DFT results

Zn4ScCa (F-43m, no. 216), Al substituting for Zn (Al_Zn), site fraction 1/16 | HSE12s | density of states within about 0.4 eV of the Fermi level 0.435 states/eV per atom
WAlO4 (Cmmm) | v2-sregTM | density of states within about 0.4 eV of the Fermi level 0.184 states/eV per atom
NbZrCN (P3m1, no. 156), Hf substituting for Zr (Hf_Zr) (site 3 of 3), site fraction 1/12 | HSE | density of states within about 0.4 eV of the Fermi level 0.191 states/eV per atom
Co2RuLa (R3m, no. 160), (11-20)-oriented surface, 6.2 Å thin film | SevenNet-l3i5 (machine-learned potential) | surface energy 1.63 J/m²
BaHOBr (Pnma, no. 62), (0 1 0)-oriented surface, 8.6 Å thin film | HSE | electron affinity 1.76 eV
NiCu8Ga6 (R-3), (0001) surface, 9.9 Å film | r²SCAN | surface energy 1.23 J/m²
BiSb5Se2Te7 (P3m1, no. 156), P substituting for Se (P_Se) (3-fold site), site fraction 1/6 | r²SCAN+D3(BJ) | lattice constant a 4.229 Å | lattice constant c 30.24 Å | mean distance from the doped site to its 3 nearest neighbours 2.657 Å | change in volume per atom -1.905 %
HgB2C8N8 (P-3m1, no. 164) | rVV10 | formation energy 0.26 eV per atom
Li2FrAs (Pmmn, no. 59) | r²SCAN (remark: doubtful) | hole mass (harmonic mean over directions) 0.432 m_e
GaIr5NiFe5 (P1, no. 1) | PET-OMat-S (machine-learned potential) (remark: not the ground state) | formation energy -0.08 eV per atom
WTa3, (110)-oriented film, about 9 Å thick, with vanadium in place of the outermost tungsten | HISS | work function 4.90 eV
Zr2PdAu3 (P4mm), Ni substituting for Pd, 1 in 4 | r²SCAN-L (remark: doubtful: it includes the strain energy of another functional's geometry) | substitution energy 0.78 eV
GaPtMo6 (Pm-3, no. 200), neutral Mo-on-Ga antisite defect (Mo_Ga), 32-atom supercell, elemental reference states | optB88-vdW (remark: doubtful: it includes the strain energy of another functional's geometry) | formation energy 1.23 eV
CuCo5Ti6 (Immm, no. 71), (0 0 1)-oriented surface, 12.5 Å thin film | GGA-PBEsol | mean distance to the nearest neighbour 2.459 Å | distance between the film's outermost nuclei 10.63 Å | shortest distance between two atoms 2.353 Å
In2Ag2GeO6 (C2/m, no. 12) | revTPSS (remark: doubtful: it includes the strain energy of another functional's geometry) | formation energy -1.14 eV per atom
ordered CdS0.2Te0.3Se0.5 (Pm, no. 6) | r²SCAN | mean distance from Te to its 4 nearest neighbours 2.795 Å | mean distance from Se to its 4 nearest neighbours 2.665 Å
MgLiKO2 (C2/m, no. 12), neutral Mg monovacancy (V_Mg), 30-atom supercell, elemental reference states | PBEsol+D3(BJ) (remark: doubtful: it includes the strain energy of another functional's geometry) | formation energy 7.50 eV
Sb2S2Te (R-3m, no. 166) | r²SCAN+D3(BJ) | electron effective mass 0.15 electron masses
alpha2-trititanium aluminide, (10-10)-oriented surface, 19.7 Å thin film | PET-OMAD-S (machine-learned potential) | surface energy 2.13 J/m²
Ga4Se3Te3 (Cm) | PET-OMAD-S (machine-learned potential) | lowest optical phonon at the zone centre (negative if imaginary) 39.10 cm⁻¹
ordered Cd0.2Hg0.8S0.2Te0.8 (Imm2, no. 44), (0 1 0)-oriented surface, 11.3 Å thin film | HSE | electron affinity 4.12 eV
MoGeSi (P4/nmm, no. 129), (1 0 0)-oriented surface, 8.5 Å thin film | HISS | work function 4.82 eV
LaBrI2 (Cmcm, no. 63), two-dimensional structure, thickness 1 layer | LDA | ionization energy 6.40 eV
Ba3SeTe2 (P-3m1) | MS1 | calculated band gap 2.09 eV
Mo8W (I4/mmm, no. 139), neutral W-on-Mo antisite defect (W_Mo) (next to 6 Mo and 2 W), periodic cell with 27 atoms | r²SCAN | density of states within about 0.4 eV of the Fermi level 0.575 states/eV per atom
SnAu, (110) film, about 15 Å thick, with In for the outermost Sn | HSE | density of states within about 0.2 eV of the Fermi level 0.344 states/eV per atom
RhGaSe3 (P21/m), sheet, 2 layers | sX-LDA | ionization energy 6.16 eV
In2IrSr (Cmcm, no. 63), (0 0 1)-oriented surface, 4.0 Å thin film | r²SCAN+SOC | density of states within about 0.2 eV of the Fermi level 0.756 states/eV per atom
ordered Na0.5Li0.5Ag2Cl3 (Cmmm, no. 65) | PET-OMat-S+D3(BJ) (machine-learned potential) | volume 20.4 Å³ per atom
Rh8Ti, (110)-oriented film, ~11 Å thick ({100} of the parent cubic lattice), outermost Rh replaced by Pd | r²SCAN | density of states within about 0.2 eV of the Fermi level 1.000 states/eV per atom
triclinic cupric tungstate (P-1, no. 2), Ta substituting for W (Ta_W), site fraction 1/4 | GAM (remark: not the ground state; doubtful: the moment doesn't fit the electron count, so bands are partly filled on this k-mesh) | calculated widest gap near the Fermi level 1.877 eV | calculated gap between filled and empty levels 0.000 eV; vs observed: CuWO4 (P-1): optical gap 2.3 eV (from a fit that assumes an indirect gap, at room temperature, by optical absorption, on a single crystal)
β-LAH | HSE | calculated band gap 5.04 eV